Computed values

crystal & space group & theory & mean atomic volume [Å3/atom] & experiment \\
\hline
α-Al2O3 & No. 167 & DFT (PBE) & 8.8 & volume 8.47 Å³/atom (diffraction) \\